Task: estimate the PBE result for high quartz (silicon dioxide).
Answer: energy relative to the P6422 structure 0.00 meV/atom

Task: estimate the PBE result for Zr2Ti4NbN7 in R-3m (+1.5% biaxial strain in the (0001) plane).
Answer: volume 11 Å³/atom

Task: estimate the rev-vdW-DF2 result for tetragonal CaGeCl₄ in P4/nmm.
Answer: formation energy -1.6 eV/atom

Task: estimate the PBEsol result for tetragonal Ni-Co-Al compound NiCoAl₂ in P4/mmm (same cell size and shape as RuCoAl₂).
Answer: density of states within about 0.2 eV of the Fermi level 0.517 states/eV per atom, mean Fermi velocity 4.488 10⁵ m/s, spin polarisation near the Fermi level 13.85 % and largest spin moment on one atom 0.524 μB

Task: estimate the r2SCAN result for a sheet of InCl3.
Answer: mean distance to the nearest neighbour 2.537 Å, height between the outermost atoms 2.893 Å, lattice constant a 6.466 Å and mean distance from the Cl site to its 2 nearest neighbours 2.537 Å

Q: What does rSCAN give for cubic strontium titanium oxide in Pm-3m (under an applied pressure of 20 GPa)?
A: The volume is 11 Å³/atom.
Experimentally, SrTiO3 (Pm-3m) at ambient pressure has a volume of 11.91 Å³/atom (diffraction).

Q: What does LDA give for tetragonal Ba₂HfPbO₆ (barium hafnium lead oxide) in P4/mmm (+3% biaxial strain parallel to (001))?
A: The volume is 15 Å³/atom.

Q: What does r2SCAN+D3(BJ) give for monoclinic Mo₄S₃Se₄Te in Cm (+1.6% [010] uniaxial strain)?
A: The hole mass (harmonic mean over directions) is 0.937 m_e, the energy relative to the unstrained cell is 2.641 meV/atom and the uniaxial stress, positive in tension is 2.703 GPa.

Task: estimate the PBE result for orthorhombic OsPAs in Pmn2₁.
Answer: mean electron effective mass 0.81 m_e

Task: estimate the vdW-DF2 result for orthorhombic Ba₂LaLi₃O₇ (barium lanthanum lithium oxide) in Pmmm.
Answer: formation energy -2.5 eV/atom

Task: estimate the PBEsol result for ZrNF in F-43m (+0.5% uniaxial strain along [001]).
Answer: lowest optical phonon at the zone centre (negative if imaginary) 255.2 cm⁻¹ and mean electronic relative permittivity 6.838

Task: estimate the MACE-MPA-0+D3(BJ) (machine-learned potential) result for tetragonal ordered In₀.₇₅Ga₀.₂₅P in P-4m2 (-0.8% biaxial strain parallel to (001)).
Answer: energy relative to the unstrained cell 0.914 meV/atom and mean in-plane stress, positive in tension -0.762 GPa

Q: What does PBE give for NiPtTe2 in P-3m1?
A: The density is 10.34 g/cm³, the mean distance to the nearest neighbour is 2.717 Å, the lattice constant a is 4.174 Å, the lattice constant c is 5.419 Å and the mean distance from the Ni site to its 8 nearest neighbours is 2.720 Å.

Task: estimate the PET-MAD-S 1.6 (machine-learned potential) result for tetragonal Pd-Au-Pb compound PdAuPb₄ in I422 (+1.2% biaxial strain parallel to (001)).
Answer: volume 25 Å³/atom

Task: estimate the PBE result for cubic MgTlH₃ (magnesium thallium hydride) in Pm-3m (+3% biaxial strain parallel to (110)).
Answer: lowest optical phonon at the zone centre (negative if imaginary) 20.65 cm⁻¹ and mean electronic relative permittivity 6.784

Q: What does PBEsol give for Sn2Ge3SiN8 in Cm (+2.4% uniaxial strain along [001])?
A: The lattice constant a is 10.29 Å, the lattice constant b is 5.951 Å, the lattice constant c is 6.146 Å, the density is 6.477 g/cm³, the mean distance to the nearest neighbour is 1.952 Å and the shortest distance from N to its first shell of neighbours is 1.907 Å.

Q: What does MACE-MPA-0 (machine-learned potential) give for monoclinic LaScInBiO₆ in Pm?
A: The volume is 15 Å³/atom.

Task: estimate the SevenNet-0 (machine-learned potential) result for monoclinic CdAl₂Se₂Te₂ in C2 (-3% biaxial strain parallel to (001)).
Answer: energy relative to the unstrained cell 9.950 meV/atom and mean in-plane stress, positive in tension -1.764 GPa

Task: estimate the r2SCAN result for monoclinic Cu₂Cd₃Sn₃O₈ (copper cadmium tin oxide) in C2.
Answer: mean distance from the Cu site to its 4 nearest neighbours 2.263 Å

Task: estimate the TPSS result for cubic ScGe₂TaO₆ in Fm-3m (under an applied pressure of 4.5 GPa).
Answer: mean electron effective mass 0.27 m_e

Task: estimate the TPSS result for monoclinic Nb₂W₃C₂N₃ in Pm.
Answer: volume 11 Å³/atom

Q: What does PET-OMat-S (machine-learned potential) give for hexagonal ordered Ge₀.₅Si₀.₅C in P-6m2 (50% unlike-species pairs, P-6m2 ordering) (remark: doubtful: it includes the strain energy of another functional's geometry)?
A: The formation energy is 0.5 eV/atom.

Q: What does PBEsol give for dhcp aluminum?
A: The volume is 16 Å³/atom.
As measured, Al (Fm-3m) has a volume of 16.41 Å³/atom (diffraction).

Q: What does PBEsol give for tetragonal Fe-Co-Al compound Fe₂CoAl in P4/mmm (strained +1.5% in shear between [110] and [001])?
A: The mean distance to the nearest neighbour is 2.418 Å, the shortest distance from Fe to its first shell of neighbours is 2.393 Å and the longest distance from Fe to its first shell of neighbours is 2.927 Å.

Q: What does PBEsol give for trigonal divanadium nitride in P-3m1 (same cell size and shape as Ta₂N)?
A: The density of states within about 0.2 eV of the Fermi level is 0.659 states/eV per atom and the mean Fermi velocity is 2.856 10⁵ m/s.

Task: estimate the PBE result for linnaeite (tricobalt tetrasulfide).
Answer: lattice constant a 9.308 Å, density 5.025 g/cm³, mean distance to the nearest neighbour 2.170 Å, shortest distance from S to its first shell of neighbours 2.133 Å and longest distance from S to its first shell of neighbours 2.261 Å
Experimentally, it has a = 9.42 Å (H1_1 (spinel type), diffraction) and a density of 4.86 g/cm³ (linneite, cubic).

Q: What does rev-vdW-DF2 give for W3TaS5Se3 in P3m1?
A: The formation energy is -0.8 eV/atom.

Task: estimate the PBE result for α-quartz GeO2 in P3221.
Answer: shear modulus (Hill average) 25.66 GPa, Young's modulus (Hill average) 62.46 GPa, elastic constant C11 57.50 GPa, elastic constant C12 19.59 GPa and elastic constant C13 22.95 GPa
Measurements on it find a C11 of 68.1 GPa (single crystal, Brillouin scattering), a C12 of 22 GPa (single crystal, Brillouin scattering) and a C13 of 32 GPa (single crystal, Brillouin scattering). Measurements on GeO2 (amorphous) find a shear modulus of 18.7 GPa (glass, listed for glass transition range). Measurements on GeO2 (amorphous, vitreous) find a Young's modulus of 43.3 GPa (298 K).

Q: What does MACE-MPA-0 (machine-learned potential) give for FeCoNi2 in Pmm2?
A: The volume is 11 Å³/atom.

Task: estimate the SevenNet-l3i5 (machine-learned potential) result for tetragonal YSc₂GaN₄ (yttrium scandium gallium nitride) in I4/mmm.
Answer: shear modulus (Hill average) 110.4 GPa, Young's modulus (Hill average) 277.2 GPa, elastic constant C11 317.0 GPa, elastic constant C12 92.91 GPa, elastic constant C13 128.4 GPa and elastic constant C33 382.8 GPa

Task: estimate the PBE+D3(BJ) result for tetragonal AlAsS₂Se₂ in P-4 (+2% [110] uniaxial strain).
Answer: volume 26 Å³/atom

Q: What does PET-OMat-S (machine-learned potential) give for trigonal PbSiGe₂ in P3m1?
A: The formation energy is 0.3 eV/atom.